NbAlN (space group P31m) / MACE-MPA-0 (machine-learned potential) / second-order elastic constant C44: 69.09 GPa
PbSi₄C₅ (space group No. 82) / GGA-PBE / average volume per atom: 12 Å³/atom
WNbVSi₆ (space group No. 3) / rev-vdW-DF2 / ΔEf: -0.4 eV atom⁻¹
Hf2Fe21C6 (space group Fm-3m) / GGA-PBE / maximum atom-resolved spin moment: 2.480 μB
MoP (space group P63/mmc), +1% biaxial strain in the (0001) plane / LDA / lowest q = 0 optical phonon frequency ν_opt (minus sign if imaginary): 181.1 1/cm
Na3BrI2 (space group P-3m1), +1% biaxial strain in the (0001) plane / GGA-PBE / calculated Eg: 3.4 eV
BeCl2 (space group P-3m1), +1.6% uniaxial strain along [1-100] / HSE06@PBE / calculated Eg: 7.1 eV
Cu2GaAlO4 (space group P-3m1), +2% uniaxial strain along [0001] / GGA-PBEsol / lattice parameter a: 2.896 Å / unit-cell edge length c: 11.60 Å / crystallographic density Dx: 5.674 g cm⁻³ / mean nearest-neighbour distance: 1.900 Å / minimum distance from O to its nearest neighbors: 1.878 Å / first-shell O bond distance (max.): 1.981 Å
In₂AgCu (space group No. 187) / GGA-PBEsol / N(E) within ~0.2 eV of EF: 0.338 states/eV per atom / Fermi-surface average of vF: 9.912 10⁵ m/s / VRH shear modulus G: 16.22 GPa / polycrystalline Young's modulus (Hill): 45.57 GPa / second-order elastic constant C11: 87.25 GPa / second-order elastic constant C12: 73.05 GPa
CsLuF₄ (space group No. 166) / GGA-PBE / electron effective mass: 0.46 m_0
BiSbTe₃, two-dimensional (2D) nanosheet, biaxial in-plane strain ε = +0.8% / WC / calculated lowest direct bandgap: 0.989 eV
Hf₂CSi (space group No. 166), shear strain of +1.12% between the [112̄0] and [0001] directions / GGA-PBE / N(E) within ~0.2 eV of EF: 0.364 states/eV per atom / energy relative to the unstrained structure: 0.502 meV per atom / τ_shear: 0.907 GPa
GeBiGaTe₄, two-dimensional (2D) nanosheet, fixed GeBiSbTe₄ cell / rev-vdW-DF2 (remark: doubtful) / work function: 4.8 eV
Ge3Sb4 (space group P63/m) / r²SCAN+D3(BJ) (remark: doubtful: it includes the strain energy of another functional's geometry) / ΔEf: 0.3 eV atom⁻¹
rock-salt ScSb (space group Fm-3m) / SevenNet-l3i5 (machine-learned potential) / average volume per atom: 26 Å³/atom [measured: volume = 25.05 Å³/atom (diffraction)]
CdSe (space group No. 186), fixed CdS cell / GGA-PBEsol (remark: doubtful) / total (electronic + ionic) dielectric constant: 10 [measured: unstrained CdSe (P63mc): static permittivity = 10.2 (300 K)]
InAlGa₂N₃P (space group No. 6) / LDA / ΔEf: -0.5 eV atom⁻¹
Mg₂CdZnO₄ (space group No. 123) / WC (remark: doubtful: it includes the strain energy of another functional's geometry) / ΔEf: -1.9 eV atom⁻¹
AuSbW₂O₈ (space group No. 3) / GGA-PBEsol / electron effective mass: 1.95 m_0
T2-Mo₅B₂Si, at 15 GPa / GGA-PBEsol / calculated Eg: 0.0 eV [measured: Mo5B2Si (I4/mcm) at ambient pressure: band gap = 0 eV (a metal, no gap)]
SrPbTi2O6 (space group P4/mmm), +1% biaxial strain in the (001) plane / LDA / calculated lowest direct bandgap: 1.967 eV
Ge₂SSe (space group No. 166) / PET-OMat-S (machine-learned potential) / K0: 58 GPa
TaNbS₄ (space group No. 164), -1.2% strain applied along the [11̄00] axis / PBE+D3(BJ) / N(E) within ~0.4 eV of EF: 0.461 states/eV per atom / energy relative to the unstrained structure: 1.514 meV per atom / uniaxial tensile stress (negative in compression): -2.059 GPa
CrMoO₆, two-dimensional (2D) nanosheet, biaxial in-plane strain ε = +1% / LDA+U / electron effective mass: 0.82 m_0
rutile HfO₂ (space group No. 136) / GGA-PBE / average volume per atom: 13 Å³/atom [measured: HfO2 (P21/c): volume = 11.53 Å³/atom (diffraction)]
HfZrO4 (space group I41/a) / GGA-PBE / total energy with respect to the C2/m structure: -30.67 meV per atom
Sc₇YN₈ (space group No. 12) / GGA-PBEsol / calculated Eg: 0.0 eV
Sc3YN (space group Pm-3m) / GGA-PBEsol / average volume per atom: 19 Å³/atom
vacancy-ordered double perovskite Rb₂SnBr₆, -1.5% (001) biaxial strain / r²SCAN / energy relative to the unstrained structure: 1.118 meV per atom / average in-plane normal stress (+ tensile, − compressive): -0.335 GPa
Hg₂SeTe (space group No. 160), fixed Cd₂SeTe cell / GGA-PBE (remark: without LO-TO splitting) / highest-frequency Γ mode without LO–TO splitting: 154 1/cm
TaVN2 (space group Imm2), on the lattice of TaNbN2 / rSCAN / N(E) within ~0.2 eV of EF: 0.074 states/eV per atom
chalcopyrite-type CuInTe₂ / LDA / ΔEf: -0.2 eV atom⁻¹ [measured: formation enthalpy = -107.1 kJ/mol]